{"formula": "PtTiGeSi", "sg": "Pmn21", "xc": "HSE06", "cell volume per atom [A^3/atom]": 15.9}
{"formula": "NaAlS2", "sg": "I-4m2", "xc": "rSCAN", "remark": "doubtful: it includes the strain energy of another functional's geometry", "E_form [eV/atom]": -1.36}
{"formula": "ordered Mg0.5Zn0.5O", "sg": "R3m", "case": "+1.2% biaxial strain in the (10-10) plane", "xc": "GW (G0W0 from r²SCAN)", "calculated minimum direct energy gap [eV]": 3.609, "measured": "Mg0.5Zn0.5O (alloy, P63mc): band gap = 4.5 eV (film)"}
{"formula": "VCrIr3Mn3", "sg": "P-6m2", "case": "+2% uniaxial strain along [11-20]", "xc": "PBEsol", "cell volume per atom [A^3/atom]": 12.4}
{"formula": "Zr5Mo", "sg": "C2/m", "xc": "HSE06", "bulk elastic modulus [GPa]": 98}
{"formula": "Hf3PtSe8", "sg": "P-3m1", "case": "+1.6% biaxial strain in the (0001) plane", "xc": "MS-B86bl", "calculated minimum direct energy gap [eV]": 1.061}
{"formula": "PdAlSn", "sg": "F-43m", "xc": "r²SCAN+D3(BJ)-ATM", "cell volume per atom [A^3/atom]": 19.3}
{"formula": "MoO3 (molybdenum trioxide)", "sg": "P63", "case": "-2.4% biaxial strain in the (10-10) plane", "xc": "B1WC", "calculated E_gap [eV]": 3.42, "measured": "unstrained MoO3 (α): band gap = 3.0 eV (approximate, reported values vary from 2.7 to 3.2 eV)"}
{"formula": "Heusler TiCo2Al", "case": "+2.4% biaxial strain in the (001) plane", "xc": "r2SCAN", "frequency of the lowest Γ-point optical mode (negative values denote imaginary frequencies) [cm-1]": 216.2}
{"formula": "TaNbMo3", "sg": "R3m", "xc": "LAK", "E_form [eV/atom]": -0.15}
{"formula": "BeZn4SeTe4", "sg": "Imm2", "case": "+0.75% biaxial strain in the (001) plane", "xc": "r2SCAN", "lattice parameter a [Å]": 4.223, "unit cell dimension b [Å]": 21.25, "c [Å]": 5.859, "density ρ [g/cm³]": 5.432, "⟨d_NN⟩ [Å]": 2.517, "shortest center-to-vertex distance in the Te coordination polyhedron [Å]": 2.456}
{"formula": "MnIr5", "sg": "P2/m", "xc": "r²SCAN+SOC", "net magnetic moment μ [μB/atom]": 0.37}
{"formula": "NaLaHfSnO6", "sg": "R3", "xc": "RPA@r²SCAN", "remark": "doubtful: it includes the strain energy of another functional's geometry", "alloy formation enthalpy from the R3 parent compounds NaLaSn2O6 and NaLaHf2O6 [meV/atom]": -8.733}
{"formula": "AgInTe2O8", "sg": "C2/m", "case": "-1.5% biaxial strain in the (001) plane", "xc": "PET-MAD-S 1.6 (machine-learned potential)", "cell volume per atom [A^3/atom]": 15.8}
{"formula": "MoSiGe", "sg": "P3212", "xc": "LAK", "remark": "doubtful: the gap is so narrow that the bands may be inverted", "electron effective mass m* [mₑ]": 0.46}
{"formula": "Ir5Al3", "sg": "Cmmm", "case": "on the lattice of Pt5Al3", "xc": "HSE06", "calculated E_gap [eV]": 0.00}